r²SCAN0 run on brucite MgO₂H₂ (No. 164) finished: theoretical least direct gap = 7.62 eV
HSE06+D3 run on AlTa₄C₃ (No. 194) finished: volume = 12.3 Å³ per atom; vs observed: volume = 12.64 Å³/atom (293 K, diffraction)
PBE0 run on fluorite-type BaF₂ finished: highest phonon at Γ with LO-TO splitting = 337 cm⁻¹, LO phonon at Γ = 337 cm⁻¹; vs observed: zone-centre LO phonon = 326 cm⁻¹ (infrared absorption)
BEEF-vdW run on NbSe₃ (No. 11) finished: elastic constant C33 = 61.7 GPa, elastic constant C44 = 26.6 GPa, elastic constant C66 = 8.6 GPa
HSE06 run on corundum-type V2O3 (R-3c) finished: isotropic shear modulus = 97.6 GPa, isotropic Young's modulus = 256 GPa, isotropic Poisson's ratio = 0.312, elastic constant C11 = 356 GPa, elastic constant C12 = 156 GPa, elastic constant C13 = 166 GPa; vs observed: shear modulus = 80.18 GPa (α-Al2O3 type (trigonal), single crystal, 273 K, Hill average, ultrasonic pulse), Poisson's ratio = 0.294 (α-Al2O3 type (trigonal), single crystal, 298 K, Hill average, ultrasonic pulse), C11 = 265 GPa (high-temperature metallic phase, 298 K), C12 = 71 GPa (trigonal, single crystal, 293 K, ultrasonic), C13 = 148 GPa (trigonal, single crystal, 293 K, ultrasonic)
RPA run on ThO₂ (No. 225), at the r2SCAN geometry finished: formation energy = -4.03 eV per atom; vs observed: formation enthalpy = -1226 kJ/mol (fluorite)
RPBE run on NASICON-type RbTi₂P₃O₁₂ finished: elastic constant C33 = 201 GPa, elastic constant C44 = 69.9 GPa, elastic constant C66 = 47.5 GPa
AM05 run on V₂CaO₆ (No. 12) (remark: it relaxed far from the starting structure) finished: theoretical band gap = 2.79 eV
LDA, Reuss's bound, as under hydrostatic pressure run on BIBO (BiB₃O₆) finished: bulk modulus = 19 GPa; vs observed: bulk modulus = 38 GPa (high-pressure powder XRD)
revTPSS run on Pb₃Y₅ (No. 193) finished: formation energy = -0.66 eV per atom; vs observed: formation enthalpy = -518.4 kJ/mol (high-temperature direct synthesis calorimetry)
HSE06+D3 run on perovskite FeErO₃ (remark: 4f levels left out) finished: theoretical band gap = 3.64 eV; vs observed: FeErO3 (Pnma): band gap = 2.1 eV (nanostructure)
BEEF-vdW run on Hg₃AsS₄Cl (No. 186) finished: formation energy = -0.18 eV per atom
revPBE+D3 run on SnP₂S₆ (No. 146) finished: theoretical least direct gap = 1.37 eV
r2SCAN run on PbB₄O₇ (No. 31) finished: formation energy = -2.42 eV per atom; vs observed: formation enthalpy = -683 kcal/mol (polycrystal, 298 K, solution calorimetry)
r²SCAN0 run on Ni2SiO4 (Fd-3m) finished: spin moment of Ni = 1.75 μB; vs observed: Ni2SiO4 (Pnma): ordered moment = 2.03 μB (for Ni, 2 K, neutron powder diffraction)
BLYP run on rock-salt CaS (Fm-3m) finished: TO phonon at Γ = 199 cm⁻¹; vs observed: zone-centre TO phonon = 229 cm⁻¹
r2SCAN run on antimonselite (Sb₂Se₃), crystal structure from r2SCAN with D4 dispersion finished: electronic permittivity = 14.5; vs observed: electronic permittivity = 13.7 (along a, 300 K, infrared reflectance)
HSE06, corrected for spin-orbit coupling run on Na2CdSnS4 (C2) finished: formation energy = -0.90 eV per atom
SCAN run on AsSeI (No. 14) finished: lattice constant a = 9.190 Å, lattice constant b = 4.110 Å, lattice constant c = 13.536 Å, cell angle β = 132.22 degrees
B3LYP run on tetragonal Fe2B (I4/mcm) finished: formation energy = -0.09 eV per atom; vs observed: formation enthalpy = -71.13 kJ/mol (298 K)
RPBE run on rock-salt PbTe (No. 225) finished: lattice constant a = 6.655 Å; vs observed: a = 6.46 Å (single crystal, 300 K)
SCAN run on CaZn2 (Imma) finished: bulk modulus = 52 GPa
r²SCAN+D4 run on cubic Laves phase V₂Hf finished: spin moment of V = 1.04 μB
OFR2 run on zinc-blende GaN (No. 216) (remark: without LO-TO splitting) finished: highest zone-center phonon = 541 cm⁻¹; vs observed: highest zone-centre phonon = 552 cm⁻¹